Task: estimate the QSGW result for Ga₂SiSe (space group I4̄2d).
Answer: QSGW direct band gap 2.20 eV

Q: What does QSGW give for gahnite (zinc aluminate)?
A: The QSGW direct band gap is 8.65 eV.

Experiment gives GaS (3-layer polytype, R-3m) a band gap of 2.55 eV (film, room-temperature photoluminescence).
Q: What does QSGW give for gallium(II) sulfide (GaS) (space group R3̄m)?
A: The QSGW direct band gap is 3.37 eV.

Task: estimate the QSGW result for Zn2Al2S5 (space group P21).
Answer: QSGW direct band gap 5.44 eV